Calculated properties

orthorhombic tin monoxide (space group Pmn2₁) by SevenNet-0+D3(BJ) (machine-learned potential) => volume 17.6 Å³/atom [experiment: SnO (P4/nmm): volume = 18.13 Å³/atom (296 K, diffraction)]
trigonal ScInN₂ (space group P3̄m1) by GGA-PBEsol => volume 11.8 Å³/atom
SbB3P4 (space group R3m), at 3 GPa by GGA-PBE => volume 14.4 Å³/atom
Sr2TaSnO6 (space group P4/mmm) by MACE-MPA-0 (machine-learned potential) => volume 13.9 Å³/atom
rock-salt neodymium monosulfide by r²SCAN => volume 24.1 Å³/atom [experiment: volume = 23.03 Å³/atom (diffraction)]
trigonal BaSrMg₄Bi₄ (space group P3̄m1) by GGA-PBE => volume 33.8 Å³/atom
orthorhombic HfTa₂ZrSi₄ (space group Pmm2), (001) in-plane biaxial strain of +2% by SevenNet-l3i5 (machine-learned potential) (remark: doubtful: it relaxed to a cell whose proportions differ from the given one's by over 8%) => volume 18.0 Å³/atom
Sn3SiO8 (space group R-3), +3% uniaxial strain along [11-20] by r²SCAN => volume 10.2 Å³/atom